Computed values

1. orthorhombic CsPbSnI₅ (Fmmm): PBE (remark: doubtful) electron effective mass 0.34 m₀
2. orthorhombic Cd₂ZnTe₃ (Imm2), (010) in-plane biaxial strain of -2%: PBEsol lowest optical phonon frequency at Γ (imaginary shown as negative) 31.19 cm^-1
3. AlHf2NbO8 (Cmm2), on the lattice of VHf2NbO8: r2SCAN calculated minimum direct band gap 2.943 eV
4. In4Se3S (Pm-3m), -1.5% uniaxial strain along [111]: r2SCAN calculated energy band gap 0.00 eV
5. WMo3SeTe7 (P3m1), +3% uniaxial strain along [11-20], other dimensions held: PBE calculated energy band gap 0.28 eV
6. orthorhombic TaTiSi₂ (Cmmm): LDA electronic density of states near the Fermi level (within about 0.2 eV) 0.510 states/eV per atom
7. MgCd2ZnO4 (Pm), +1.6% biaxial strain in the (100) plane: PBEsol hole effective mass mh* harmonically averaged over directions 0.365 m₀, E_strained − E_unstrained 1.769 meV/atom, avg. in-plane stress (+ = tension) 1.044 GPa
8. TiGeSi2O8 (P3m1), at 15 GPa: PBEsol+U (remark: doubtful) hole effective mass mh* harmonically averaged over directions 1.774 m₀
9. SrAu2 (P6/mmm): PBE atomic volume 26.2 Å3/atom [experiment: SrAu2 (Imma): volume = 24.15 Å³/atom (diffraction)]
10. hexagonal BiSe (P6₃mc): MACE-MPA-0 (machine-learned potential) (remark: doubtful: it includes the strain energy of another functional's geometry) energy relative to the P3̄m1 phase 297.5 meV/atom
11. K3Cd2Cl7 (I4/mmm), -2.25% biaxial strain in the (100) plane: PBE (remark: doubtful) hole effective mass mh* harmonically averaged over directions 1.732 m₀
12. SnGe2SiO8 (Immm), +4.5% uniaxial strain along [001]: PBEsol electron effective mass 0.25 m₀
13. hexagonal Mo₃ReS₈ (P6̄m2), under biaxial strain of +3% in the (0001) plane, other dimensions fixed: PBE+D3(BJ) average nearest-neighbor distance 2.413 Å, minimum first-shell coordination distance d_min of Mo 2.421 Å, longest Mo bond length in the first coordination shell 2.422 Å
14. tetragonal Sb₂S₂Te (I4/mmm): PBE D_calc 5.576 g/cc, average nearest-neighbor distance 2.871 Å, cell parameter a 4.524 Å, unit-cell parameter c 12.67 Å, average Sb-site bond length (5 nearest neighbors) 2.836 Å
15. hexagonal Zr₆CoAl₂ (P6̄2m), under uniaxial strain of +3% in the [112̄0] direction: PBEsol E_strained − E_unstrained 8.003 meV/atom, uniaxial stress σ (positive in tension) 4.352 GPa
16. hexagonal Mg₄As₂Se (P6̄m2): HSE06+D3(BJ)-ATM calculated minimum direct band gap 1.405 eV